r²SCAN predicts that PtRu$_2$ (R32) has a (ρλ)_c of 5.584 10⁻¹⁶ Ω m².
PBEsol gives Ti$_5$HfN$_6$ (P$\bar{6}$m2) an elastic stiffness coefficient c$_{33}$ of 634.3 GPa, an elastic stiffness coefficient c$_{44}$ of 93.98 GPa, a Poisson's ratio (Hill) of 0.274, a longitudinal wave speed c$_L$ in a polycrystal of 8.283 km/s, a speed of sound (shear waves, polycrystal) of 4.621 km/s and a Debye temperature from elastic constants of 719.2 K.
r²SCAN predicts that t-HfO$_2$ (+2% uniaxial strain along [110]) (remark: without LO-TO splitting) has a highest phonon wavenumber at q = 0 (without LO–TO splitting) of 661 1/cm. Measurements on unstrained HfO2 (P21/c) find a highest zone-centre phonon of 773 cm⁻¹ (Raman scattering).
r²SCAN predicts that IrNb (P2/m) has a calculated energy gap of 0.00 eV. Measurements on IrNb (phase not stated) find a band gap of 0 eV (a metal, no gap).
HSE06 gives PbSn$_4$GeSi$_2$ (Cm) a cell volume per atom of 29.8 A^3/atom.
r²SCAN predicts that Zr2As (I4/mmm) (at 4 GPa) has a volumetric strain of -2.886 %.
SevenNet-0 (machine-learned potential) gives YGaO2Se (P4mm) an isotropic shear modulus μ (Hill approximation) of 35.93 GPa, a Young's modulus (Voigt–Reuss–Hill average) of 94.53 GPa, an elastic stiffness coefficient c$_{11}$ of 151.4 GPa, an elastic stiffness coefficient c$_{12}$ of 76.11 GPa, an elastic stiffness coefficient c$_{13}$ of 45.85 GPa and an elastic stiffness coefficient c$_{33}$ of 136.9 GPa.
HSE06 predicts that Ga$_2$Ag$_2$S$_3$Te (C2) (+3% biaxial strain in the (001) plane, other dimensions held) has a calculated energy gap of 1.71 eV.
r²SCAN predicts that Y2ZrScP2 (Immm) has a longest Sc–neighbour distance in the first coordination sphere of 2.851 angstrom.
TM predicts that AlScSr$_2$O$_6$ (Fm$\bar{3}$m) has a cell volume per atom of 12.3 A^3/atom.
PBEsol gives CaBaTe$_2$ (R3m) an ε$_s$ of 12.2.
r2SCAN+rVV10 gives V$_3$Ti$_2$S$_4$Se$_6$ (P3m1) (on the lattice of Ti2Sn3S4Se6) a density of states within about 0.4 eV of the Fermi energy of 0.576 states/eV per atom, a spin polarisation near the Fermi level of 63.40 % and a largest atomic spin magnetic moment of 1.509 μ_B.
HSE06 predicts that ThZnN$_2$ (Pmmn) has a cell volume per atom of 15.5 A^3/atom.
PBEsol predicts that CdPbSb2 (I-42d) has a density of states within about 0.2 eV of the Fermi energy of 0.129 states/eV per atom, an isotropic shear modulus μ (Hill approximation) of 14.10 GPa, a Young's modulus (Voigt–Reuss–Hill average) of 37.77 GPa, an elastic stiffness coefficient c$_{11}$ of 51.03 GPa, an elastic stiffness coefficient c$_{12}$ of 33.45 GPa and an elastic stiffness coefficient c$_{13}$ of 32.98 GPa.
rSCAN gives Na2MnSnCl6 (R3) a calculated energy gap of 2.85 eV.
SCAN+rVV10 gives SrAgF4 (I4/mcm) (remark: doubtful: it includes the strain energy of another functional's geometry) a heat of formation of -2.79 eV per atom.
PBEsol predicts that Al$_4$Sc$_3$YGe$_4$ (Cm) has a longitudinal wave speed c$_L$ in a polycrystal of 5.985 km/s, a speed of sound (shear waves, polycrystal) of 3.490 km/s and a Debye temperature from elastic constants of 438.4 K.
PET-OMAD-S (machine-learned potential) predicts that TiSc$_2$N$_3$ (Immm) has a heat of formation of -2.06 eV per atom.
r²SCAN predicts that Rb2Li2SrP2 (R-3m) has a heat of formation of -0.71 eV per atom.
r2SCAN+rVV10 predicts that Ga$_3$AgSc$_2$ (P3m1) has a heat of formation of -0.58 eV per atom.
LDA gives YAu (Cmcm) a density of states within about 0.2 eV of the Fermi energy of 0.671 states/eV per atom and a ⟨v$_F$⟩ of 3.920 10⁵ m/s.
rev-vdW-DF2 gives ZrLiAsO$_5$ (C2/c) (remark: doubtful: it includes the strain energy of another functional's geometry) a heat of formation of -2.40 eV per atom.
WC predicts that CaCd5 (P6/mmm) has a density of states within about 0.2 eV of the Fermi energy of 0.389 states/eV per atom.
PBEsol gives 211 MAX phase AlV$_2$C a cell volume per atom of 11.7 A^3/atom.
PBEsol gives Ni$_2$ZrMg (P4/mmm) a bulk resistivity × MFP, directional mean of 8.996 10⁻¹⁶ Ω m², a resistivity–mean free path product in the basal plane of 9.664 10⁻¹⁶ Ω m², a (ρλ)_c of 7.903 10⁻¹⁶ Ω m², a Poisson's ratio (Hill) of 0.296, a longitudinal wave speed c$_L$ in a polycrystal of 4.985 km/s and a speed of sound (shear waves, polycrystal) of 2.682 km/s.
SOGGA predicts that Na3AgTe (P63/m) (remark: doubtful) has a density of states within about 0.2 eV of the Fermi energy of 0.209 states/eV per atom.
vdW-DF-cx gives Ti$_5$ZrN$_6$ (P4/mmm) a density of states within about 0.4 eV of the Fermi energy of 0.412 states/eV per atom.
PBEsol gives Mo$_2$WV$_2$ (R$\bar{3}$m) a lowest ω$_{opt}$(Γ) (< 0 if imaginary) of 180.1 1/cm, a ρ$_{ab}$ (phonon-limited, 300 K) of 6.099 μΩ-cm, a phonon-limited resistivity along the c axis at 300 K of 6.809 μΩ-cm, an electron-phonon interaction constant lambda of 0.247 and an electron mean free path λ (300 K) of 13.55 nm.
HSE06 predicts that ZnPdMg$_2$ (Immm) has a calculated energy gap of 0.00 eV.
r²SCAN predicts that VCo (Pm$\bar{3}$m) has a volumetric mass density of 7.570 g cm⁻³, an average nearest-neighbor distance of 2.502 angstrom, a lattice parameter a of 2.889 angstrom and an avg. NN distance at the Co site (8 neighbors) of 2.502 angstrom.
MACE-MPA-0 (machine-learned potential) predicts that PbZnF$_6$ (R$\bar{3}$) (+3% uniaxial strain along [1-100], other dimensions held) has a lowest ω$_{opt}$(Γ) (< 0 if imaginary) of 93.53 1/cm.
PBEsol gives Si3Ge3N8 (R-3m) an ε$_s$ of 13.4.